DFT results

Al2MoO5 [Pnnm] / r²SCAN / computed least direct gap 0.39 eV
Cu2NaO2 [Pnma] / r²SCAN+U / shear modulus 37 GPa / Young's modulus 96 GPa
FeRh3Al4 [Im-3m] / r²SCAN / shear modulus 124 GPa / Young's modulus 308 GPa
gamma-O3W, spin polarization neglected / r²SCAN+rVV10 / formation energy -2.33 eV/atom [experiment: O3W (P21/c): formation enthalpy = -201.45 kcal/mol, or -2.1839 eV/atom (298 K, yellow form)]
Ge2SnZr [C2/m] / r²SCAN / formation energy -0.40 eV/atom
O5SrTeTi [P63] / the learned potential PET-MAD, at its own relaxed structure and not DFT's / volume in a learned potential, at its own relaxed structure 13.59 Å³ per atom / formation energy in a learned potential, at its own relaxed structures -2.478 eV per atom / energy above rivals in a learned potential, at its own relaxed structures 96 meV per atom
Mg3O5Te [P-1] / r²SCAN+rVV10 / formation energy -2.29 eV/atom
BSc3Se6 [C2/m] / r²SCAN+rVV10 / formation energy -1.40 eV/atom
Th3As4 [I-43d], (321) surface / r²SCAN+rVV10 / surface energy 1.38 J/m2
tetragonal InTe2Tl [I4/mcm] / the RPA on the bulk modulus (on r²SCAN's orbitals) / bulk modulus by the RPA 26 GPa [experiment: bulk modulus = 19.4 GPa (tetragonal TlSe-type (B37), powder, high-pressure synchrotron XRD)]
Hf3N3O3Tm [I213] / r²SCAN / formation energy -2.81 eV/atom
CoF4Sn [P21/c] / r²SCAN+U+rVV10 / formation energy -2.34 eV/atom
Ag5S4Ti [P-1] / r²SCAN+rVV10 (remark: the magnetic order is undecided) / largest atomic moment 0.40 μB / magnetisation 0.00 T / size of the spin polarisation at Fermi level 0.00 % / lead of parallel spins over the best other order -2 meV per magnetic atom
Co2IrBi [P-3] / r²SCAN+rVV10 / volume 16.2 Å³/atom
N4Sn2TaY [I-42m] / r²SCAN+rVV10 / volume 15.1 Å³/atom
Fe2O5V [C2/c] / r²SCANh (remark: the magnetic order is undecided) / magnetic moment 0.00 μB/atom
GaIr2Mn4Os [P4/mmm] / r²SCAN / volume 13.8 Å³/atom
CaLaN2Ni [I4mm] / GGA-PBEsol (remark: the magnetic order is undecided) / largest atomic moment 0.57 μB / magnetisation 0.15 T / size of the spin polarisation at Fermi level 85 % / lead of parallel spins over the best other order 0.0 meV per magnetic atom
FeAsTe [P21/c] / GGA-PBEsol / computed band gap 0.63 eV
Cr4S5Se [Iba2] / r²SCAN+rVV10 / density 4.16 g/cm³ / energy above competing phases 81 meV/atom / cohesive energy 4.25 eV/atom
As5Cu2KLiMn5 [P4/nmm] / r²SCAN / formation energy -0.46 eV/atom
CaBiFeO4 [P21/c] / r²SCAN+U / magnetic moment 0.00 μB/atom
Fe22Mg7O40 [Cm] / r²SCAN+U / shear modulus 72 GPa / Young's modulus 189 GPa
Y2Co3Ni [R-3m] / r²SCAN / volume 15.5 Å³/atom
CrO6RuTc [R3] / r²SCAN+U / magnetic moment 0.33 μB/atom
CoPdSe2 [P42/mmc] / GGA-PBEsol / largest atomic moment 1.31 μB / magnetisation 0.00 T / size of the spin polarisation at Fermi level 0.00 % / lead of parallel spins over the best other order -51 meV per magnetic atom
HfMn3N5Sr [P4/nmm] / r²SCAN / density 6.78 g/cm³ / energy above competing phases 23 meV/atom / cohesive energy 5.16 eV/atom / states at Fermi level 0.18 per eV per atom
Si3Ti [P21/c] / r²SCAN / density 3.47 g/cm³ / energy above competing phases 73 meV/atom / cohesive energy 5.01 eV/atom / states at Fermi level 0.22 per eV per atom
Hf4NZr3 [P6322] / r²SCAN / density 10.25 g/cm³ / energy above competing phases 24 meV/atom / cohesive energy 6.43 eV/atom / states at Fermi level 0.61 per eV per atom
CrLaMoN4 [Pnma] / r²SCAN / volume 14.3 Å³/atom
B3Fe3Mn [Pnma], double counting: fixed, bands: pbesol, kelvin: 600 / PBEsol+DMFT at 600 K with a fixed double counting / magnetic ions' share of the states at the poorer edge of the gap by DMFT, taken as 0 if there is no gap or a wide band sets it 0.00 %
BMg7 [Cmcm] / r²SCAN / magnetic moment 0.00 μB/atom